Calculated properties

trigonal Rb2Fe2Si2O7 (space group #162) | PBE+U | magnetic moment per atom: 0.6 μ_B/atom
ZrSe2, free-standing 2D crystal, uniaxially strained by +2.4% along a shortest lattice vector, transverse dimensions unchanged | DFT-PBEsol (remark: without LO-TO splitting) | maximum zone-center phonon frequency (no LO-TO splitting): 250 1/cm
hexagonal W2Mo5N7 (space group #187), +2% (0001) biaxial strain | DFT-r2SCAN | out-of-plane strain ε_⊥ for the (0001) orientation: -1.193 %
monoclinic NbInBi (space group #9) | PET-OMat-S (machine-learned potential) (remark: without LO-TO splitting) | maximum zone-center phonon frequency (no LO-TO splitting): 207 1/cm
gamma-TiCu | PET-OMat-S (machine-learned potential) | volume: 14 Å^3/atom [experimental value: volume = 14.22 Å³/atom (diffraction)]
NaBiCl4, free-standing 2D crystal | RPBE+D3 | electron affinity (EA): 4.5 eV
tetragonal WMo2 (space group #139) | PET-OMAD-S (machine-learned potential) | volume: 15 Å^3/atom
tetragonal SiGe2C (space group #115), +1.5% [100] uniaxial strain, lateral dimensions fixed | DFT-PBEsol (remark: without LO-TO splitting) | maximum zone-center phonon frequency (no LO-TO splitting): 566 1/cm